Calculated properties

With PET-OMat-S (machine-learned potential), we obtain for cubic YTi₃N₄ (Pm3̄m) a shear modulus (Hill average) of 141.2 GPa, a Young's modulus (Hill average) of 351.2 GPa, an elastic constant C11 of 445.9 GPa, an elastic constant C12 of 119.7 GPa and an elastic constant C44 of 128.2 GPa. Calculations on epsilon-Bi2O3 (Pccn) (+1% biaxial strain in the (100) plane) with PBE+D3 yield an energy relative to the unstrained cell of 0.930 meV/atom and a mean in-plane stress, positive in tension of 0.761 GPa. With MACE-MPA-0 (machine-learned potential), we obtain for Sn4C3Ge (P-43m) a lowest optical phonon at the zone centre (negative if imaginary) of 94.55 cm⁻¹. Calculations on monoclinic Ge₃Si₃N₈ (Cc) with DFT-LDA (remark: doubtful: it includes the strain energy of another functional's geometry) yield a formation energy of -0.86 eV/atom. Calculations on MoSSe (P3m1) with optB88-vdW yield a volume of 19.6 Å³/atom. Calculations on hexagonal HfSiC₂ (P6₃mc) (-2.25% biaxial strain in the (0001) plane) with DFT (PBEsol) yield a volume of 12.6 Å³/atom. With PET-OMat-S (machine-learned potential), we obtain for monoclinic HfTi₃Si₄ (Pm) (+0.5% biaxial strain in the (001) plane) a volume of 15.6 Å³/atom. With LDA (VWN), we obtain for cubic strontium titanate (remark: doubtful) a hole mass (harmonic mean over directions) of 1.090 m_e. Calculations on monoclinic MnSbS₂Br (C2/m) (spins alternating (001) planes) with DFT (r2SCAN) (remark: doubtful: it includes the strain energy of another functional's geometry) yield an energy relative to the ferromagnetic start of 1.30 meV per Mn atom. With PET-OMat-S (machine-learned potential), we obtain for δ-tungsten mononitride a formation energy of -0.21 eV/atom. Experiment gives it a formation enthalpy of -24.5 kJ/mol, or -0.127 eV/atom (δ, WC-type, 298 K). With DFT (PBE), we obtain for GdN (Fm-3m) (+1% biaxial strain in the (110) plane, other dimensions held) a mean distance to the nearest neighbour of 2.505 Å, a shortest distance from Gd to its first shell of neighbours of 2.505 Å and a longest distance from Gd to its first shell of neighbours of 2.517 Å. With HSE06@PBE, we obtain for MgZnO2 (P3m1) (+2.4% biaxial strain in the (0001) plane) a computed band gap of 3.42 eV. Experiment gives MgZnO2 (alloy, P63mc) a band gap of 4.5 eV (film). Calculations on orthorhombic MgZn₃O₄ (Pmc2₁) (Pmc21 order with 33% unlike pairs) with DFT (PBEsol) (remark: doubtful: it includes the strain energy of another functional's geometry) yield an energy relative to the Pmn21 order of -1.014 meV/atom. Calculations on orthorhombic Ta₃SbSe₁₆I₂ (F222) with PET-OMat-S (machine-learned potential) (remark: without LO-TO splitting) yield a highest zone-center phonon frequency of 268 cm-1. With DFT (r2SCAN), we obtain for defect chalcopyrite cadmium gallium selenide (+4.5% biaxial strain in the (001) plane, other dimensions held) a computed band gap of 1.61 eV. Experimentally, unstrained CdGa2Se4 (defect chalcopyrite, I-4) has a band gap of 2.43 eV (298 K). Calculations on rhombohedral Co₃PdNi₃ (R3) with DFT (PBE) yield a net magnetic moment of 1.05 μB/atom. Calculations on cubic Cd₃Sb₂ (Pn3̄m) with PET-OMat-S (machine-learned potential) yield a shear modulus (Hill average) of 2.45 GPa, a Young's modulus (Hill average) of 7.19 GPa, an elastic constant C11 of 41.96 GPa, an elastic constant C12 of 38.67 GPa, an elastic constant C44 of 3.19 GPa and a Poisson's ratio (Hill average) of 0.470. Calculations on tetragonal GeSi₁₁ (P4̄m2) (+1.2% biaxial strain in the (001) plane) with GFN1-xTB (tight binding) yield a volume of 22.4 Å³/atom. Calculations on a 2D form of HfMoSe₁₀ with DFT (PBEsol) (remark: doubtful) yield a work function of 4.44 eV. Calculations on GaAl3N4 (P-4m2) (-2.4% biaxial strain in the (110) plane) with DFT (r2SCAN) yield a lattice constant a of 3.116 Å, a lattice constant c of 8.576 Å, a density of 4.127 g/cm³, a mean distance to the nearest neighbour of 1.883 Å, a shortest distance from Al to its first shell of neighbours of 1.873 Å and a longest distance from Al to its first shell of neighbours of 1.881 Å. With DFT (r2SCAN), we obtain for orthorhombic Cu₃NbTe₂S₂ (Cmm2) a mean electron effective mass of 0.97 m_e. With EAM (force field), we obtain for orthorhombic Zr₂Ag (Fmmm) (remark: doubtful: it relaxed to a cell whose proportions differ from the given one's by over 8%) a volume of 21.4 Å³/atom. Experiment gives Zr2Ag (I4/mmm) a volume of 21.08 Å³/atom (diffraction). Calculations on trigonal GaAl₂BN₄ (P3m1) (at 9 GPa) with HSE06@PBE yield a computed smallest direct gap of 5.145 eV. Calculations on RuSn2 (P42/mnm) with DFT (r2SCAN) yield a volume of 23.9 Å³/atom. Experimentally, RuSn2 (I4/mcm) has a volume of 19.37 Å³/atom (diffraction). With PET-MAD-S 1.6 (machine-learned potential), we obtain for NaAuS2 (I41/amd) a formation energy of -0.47 eV/atom. Calculations on rhombohedral CsKI₂ (R3̄m) (at 2 GPa) with PBE0@PBE yield a computed smallest direct gap of 5.948 eV. Calculations on hexagonal MgHfSi (P6₃/mmc) with WC yield a density of states within about 0.2 eV of the Fermi level of 0.715 states/eV per atom. With DFT-LDA, we obtain for orthorhombic ZrNbTa₂Si₂ (Amm2) (at 6 GPa) a volume of 16.0 Å³/atom. With DFT (PBE), we obtain for monoclinic PtPdNi₂Si₄ (Pm) (-1.2% biaxial strain in the (001) plane) a longest distance from Ni to its first shell of neighbours of 2.835 Å and a strain normal to the (001) plane of 1.246 %. Calculations on Ni (Fm-3m) (-1.5% biaxial strain in the (111) plane, other dimensions held) with DFT (r2SCAN) yield a density of states within about 0.2 eV of the Fermi level of 1.232 states/eV per atom, a mean Fermi velocity of 3.546 10⁵ m/s, a spin polarisation near the Fermi level of -77.05 % and a largest spin moment on one atom of 0.710 μB. When unstrained Ni (Fm-3m) is measured, the ordered moment is 0.62 μB (for Ni, neutron scattering). With DFT (r2SCAN), we obtain for trigonal TiNi₂Al₃ (P3̄m1) a density of states within about 0.2 eV of the Fermi level of 0.775 states/eV per atom. With DFT (PBE), we obtain for rhombohedral Cs₂RhCl₃I₃ (R3m) a density of states within about 0.2 eV of the Fermi level of 1.002 states/eV per atom, a spin polarisation near the Fermi level of -63.34 % and a largest spin moment on one atom of 0.375 μB.